With the study of adsorption in HSE06 (starting from r2SCAN's structures), we obtain for hafnium germanate(001) surface [I4_1/a, #88] an E_ads of CO (HSE06) of -0.22 eV.
With r²SCAN, we obtain for TmCuMo2O8 [P2/c, #13] a shear modulus of 38 GPa and a Young's modulus E of 102 GPa.
Calculations on 6H-strontium manganese trioxide [P6_3/mmc, #194] with r2SCAN+U yield a formation energy from the elements of -2.54 eV atom⁻¹.
With r2SCAN+rVV10, we obtain for Sr3Ag2Au3 [Cmcm] a ρ of 8.63 g/cm^3, an E_hull (compound itself excluded from the hull) of 20 meV/atom, a cohesive energy of 3.54 eV atom⁻¹ and a total density of states (TDOS) at EF of 0.28 per eV per atom.
With evGW0, we obtain for Zn3BeTe4 [P-43m, #215] a computed band gap of 3.16 eV.
With r²SCAN, we obtain for BaSiP2 [I-42d, #122] a formation energy from the elements of -0.84 eV atom⁻¹.
Calculations on the (101) surface of HfNbB4 [Immm] with r2SCAN+rVV10 yield a specific surface energy of 3.14 J m-2.
With HSE, we obtain for MgZnSi2As4 [I-4, #82] a computed band gap of 1.81 eV.
With r²SCAN, we obtain for Ag16Hg8NiSi7O32 [P1, #1] a formation energy from the elements of -1.12 eV atom⁻¹.
With r2SCAN+rVV10, we obtain for a neutral Se vacancy in ZrAsSe [P4/nmm] (Se-rich) a defect formation energy of 3.22 eV.
Calculations on Ti12Sn3O28(CO4) [C2, #5] with r2SCANh yield a magnetic moment per atom of 0.00 μB/atom.
Experimentally, GaAs (F-43m) has a volume of 22.59 Å³/atom (diffraction). Calculations on zinc-blende GaAs [F-43m] with optB86b-vdW yield an atomic volume of 23.2 Å3/atom.
With r²SCAN, we obtain for the (112) surface of Hf2Ga [I4/mcm] a specific surface energy of 1.98 J m-2.
Calculations on Ti4SiN2 [Cmcm, #63] with HSE yield a computed band gap of 0.00 eV.
Calculations on Cd6FeO8 [I4/mmm, #139] with HSE yield a computed band gap of 1.38 eV.
Calculations on BaTe2O6 [Cmcm] with r2SCAN+rVV10 yield a formation energy from the elements of -1.78 eV atom⁻¹.
With r²SCAN, we obtain for Sc4Ni2In5 [P2/m, #10] an atomic volume of 20.3 Å3/atom.
Calculations on cubic CdO2 [Pa-3] with HSE06 with spin-orbit coupling yield a computed band gap of 3.15 eV.
With HSE, we obtain for Rb4BaI6 [R-3c, #167] a computed band gap of 4.73 eV.
Calculations on K24Ag7BiF48 [P-1, #2] with r²SCAN (remark: the magnetic order is undecided) yield a maximum on-site magnetic moment of 0.95 Bohr magnetons, a μ0M of 0.05 T and an energetic preference for ferromagnetism over the lowest-lying alternative ordering of -1 meV per magnetic atom.
With r²SCAN, we obtain for Fe6GaAl5 [C2/m, #12] a ρ of 5.87 g/cm^3, an E_hull (compound itself excluded from the hull) of 64 meV/atom, a cohesive energy of 4.23 eV atom⁻¹ and a total density of states (TDOS) at EF of 0.46 per eV per atom.
With HSE06, as a correction to r2SCAN, we obtain for C3A(001) surface [I4/mmm, #139] an EA (HSE06) of 0.89 eV and a HSE06 ionization potential of the most stable surface of 5.09 eV.
With r²SCAN, we obtain for TiGeSi [Fdd2] a ρ of 5.53 g/cm^3, an E_hull (compound itself excluded from the hull) of 97 meV/atom, a cohesive energy of 4.84 eV atom⁻¹ and a total density of states (TDOS) at EF of 0.36 per eV per atom.
With r²SCAN, we obtain for an isolated Ta solute atom in zeta-Fe2N-type tungsten semicarbide a dilute heat of solution of Ta of -1.17 eV, a solution energy of Ta at the solubility limit of -0.15 eV and a Ta-induced volume change per dopant atom of 1.7 Å³.
Calculations on Hf3ZrO [Cm] with r²SCAN yield a shear modulus of 63 GPa and a Young's modulus E of 164 GPa.
Calculations on a neutral S vacancy in BiCuPtS2 [Cmc21] (S-rich) with r²SCAN yield a defect formation energy of 1.10 eV.
Calculations on Sr2Zn2Al [Immm, #71] with r²SCAN yield a shear modulus of 20 GPa and a Young's modulus E of 51 GPa.
Experimentally, WN2 (R-3m) has a volume of 13.18 Å³/atom (diffraction). Calculations on WN2 [P6422] with HSEsol yield an atomic volume of 20.4 Å3/atom.
Calculations on Ti3Cu4Al2 [Cmcm, #63] with r²SCAN yield a ρ of 5.92 g/cm^3, an E_hull (compound itself excluded from the hull) of 0 meV/atom, a cohesive energy of 4.41 eV atom⁻¹ and a total density of states (TDOS) at EF of 0.51 per eV per atom.
With r2SCAN+rVV10, we obtain for Sn5O6 [P2_1/c, #14] an atomic volume of 17.2 Å3/atom.
With r²SCAN, we obtain for Rb16Hg7CrF32(010) surface [P4/mmm, #123] a specific surface energy of 0.23 J m-2.
Calculations on Fe5Ni7(113) surface [P4/mmm, #123] (slab: large) with r²SCAN yield a r2SCAN-calculated carbon adsorption energy ΔE_C of 2.36 eV, a r2SCAN-calculated oxygen adsorption energy ΔE_O of -0.79 eV and a r²SCAN adsorption energy difference ΔE_C* − ΔE_O* of 3.15 eV.